First-principles data

PBEsol+DMFT predicts that triclinic ZnCuMo2O8 (No. 2) (at 4 gigapascals) has a calculated band-gap energy of 2.10 eV.
Measurements on unstrained SnSe (B29, Pnma) find a band gap of 0.88 eV. r²SCANh predicts that alpha-SnSe (No. 62) (uniaxial [001] strain of +1.5%) has a calculated band-gap energy of 1.25 eV.
r²SCAN+D4 gives In4P3Bi (I-42m) a calculated band-gap energy of 0.18 eV.
GW (G₀W₀@HSE06) gives Cd5HgSTe5 (Pmm2) a calculated band-gap energy of 1.31 eV.
HSE06 gives Cu2CoS3 (Pmmn) (+1% uniaxial strain along [001]) a calculated band-gap energy of 0.00 eV.
r²SCAN+rVV10 predicts that rhombohedral RuCoNi2Si8 (No. 166) has a calculated band-gap energy of 0.00 eV.
r2SCAN gives Hf3Ir2PdGaAl2 (Amm2) a calculated band-gap energy of 0.00 eV.
DSH gives InOBr (Pmmn) a calculated band-gap energy of 4.32 eV.
HSE06 gives WO2 (Pbca) a calculated band-gap energy of 0.00 eV.
In the lab, Bi2O3 (P-421c) shows an optical gap of 2.27 eV (from a Tauc plot for an indirect gap, at an unstated temperature, by diffuse reflectance, on a powder). PBEsol gives tetragonal Bi2O3 (No. 114) (+1% (001) biaxial strain, out-of-plane dimension fixed) a calculated band-gap energy of 1.42 eV.
HSE06 predicts that Ag9Li (Pmmm) has a calculated band-gap energy of 0.00 eV.
optB88-vdW gives monoclinic Cu2SiTe3 (No. 8) a calculated band-gap energy of 0.00 eV.
HISS predicts that trigonal TiMoSi2C4 (No. 156) has a calculated band-gap energy of 0.00 eV.
AM05 predicts that trigonal Mo10Si6C (No. 162) has a calculated band-gap energy of 0.00 eV.
In experiments on unstrained BaTiO3 (Pm-3m), the band gap is 3.41 eV (thermal gap from high-temperature equilibrium conductivity (above 600 C), conductivity minimum vs PO2). LDA gives cubic perovskite BaTiO3 ((001)-plane biaxial strain: -2.4%) a calculated band-gap energy of 1.67 eV.
HSE06 predicts that monoclinic Li2AgTaSeS3 (No. 8) (Cm site ordering, fraction of unlike pairs = 100%) has a calculated band-gap energy of 3.15 eV.